rev-vdW-DF2 predicts that Na2K [P63/mmc] has a V/N of 47.8 Å^3/atom. In the lab, Na2K (P63/mmc) shows a volume of 49.76 Å³/atom (diffraction).
PET-OMAD-S (machine-learned potential) gives MoPtZn [P4mm] a V/N of 14.5 Å^3/atom.
HSE06 gives Nb7Ge [Pm-3] a V/N of 17.6 Å^3/atom.
PBEsol gives Al7P4As2Sb [R3m] a V/N of 22.2 Å^3/atom.
PBEsol predicts that SnSiGe2 [Pmm2] (under uniaxial strain of -0.8% in the [100] direction) has a V/N of 24.7 Å^3/atom.
r²SCAN gives Rb3TeO3F3 [R3] a V/N of 19.1 Å^3/atom.
PET-MAD-S 1.6 (machine-learned potential) predicts that Te3SeO8 [C2] (at p = 8 GPa) has a V/N of 12.8 Å^3/atom. In the lab, Te3SeO8 (P-1) at ambient pressure shows a volume of 14.64 Å³/atom (diffraction).
r2SCAN+D3(BJ)-ATM predicts that Hf2S3Se [Pm] (-2.25% biaxial strain in the (100) plane) has a V/N of 22.5 Å^3/atom.
PET-OMat-S+D3(BJ) (machine-learned potential) predicts that AlGeSe [R-3m] has a V/N of 24.0 Å^3/atom.
PET-OMat-S (machine-learned potential) gives MgZnP [C2/m] a V/N of 18.9 Å^3/atom.
PBEsol gives ZrWFe2 [P4/mmm] a V/N of 14.3 Å^3/atom.
r²SCAN gives wurtzite zinc(II) sulfide (biaxial ε∥ = +2%, (10-10) plane) a V/N of 20.0 Å^3/atom. In experiments on unstrained ZnS (P63mc), the volume is 19.81 Å³/atom (diffraction).